compound & case & lab value & functional & atomic volume [A^3/atom] \\
\hline
GaAs & at 1 GPa & GaAs (F-43m) at ambient pressure: volume = 22.59 Å³/atom (diffraction) & GFN1-xTB (tight binding) & 23.6 \\
kotulskite (PdTe) & at 1 GPa & PdTe (P63/mmc) at ambient pressure: volume = 21.17 Å³/atom (diffraction) & DFT (PBE) & 21.8 \\